crystal, space group, expt., functional, formation enthalpy [eV/atom]
YCuAsO, P4/nmm, -, r2SCAN, -1.9
TaReNiB2, Imm2, -, PBEsol, -0.6
CaAg2, Imma, "formation enthalpy = -72.31 kJ/mol (KHg2 type, solution calorimetry)", PBEsol, -0.3
Ta2NbRh, Fm-3m, -, revTPSS, -0.3
Zr3Nb2MoO, Fd-3m, -, PBEsol, -0.8
RaThHg2Tl2, P-6m2, -, PBEsol, -0.3
HfRu2Ir2Ga3, R3m, -, r2SCAN+rVV10, -0.7
Hg3V2O6, C2/m, -, r2SCAN, -1.7
MnNiAl2, I4/mmm, -, r2SCAN, -0.4
YScSbSe, R3m, -, r2SCAN, -1.6
KGeAs, P63mc, -, r2SCAN+rVV10, -0.4
Fe2N, P-3m1, Fe2N (phase not stated): formation enthalpy = -0.013 eV/atom (298 K), r2SCAN, 0.0
Sr2Te5F2, Cmcm, -, rev-vdW-DF2, -1.6
Ca3La4Si4S5, R-3m, -, r2SCAN, -1.8
La2CuSiSe, P63/mmc, -, r2SCAN, -1.4
PbSe, I41/amd, "PbSe (NaCl type, Fm-3m): formation enthalpy = -23.8 kcal/mol (298 K)", r2SCAN+rVV10, -0.6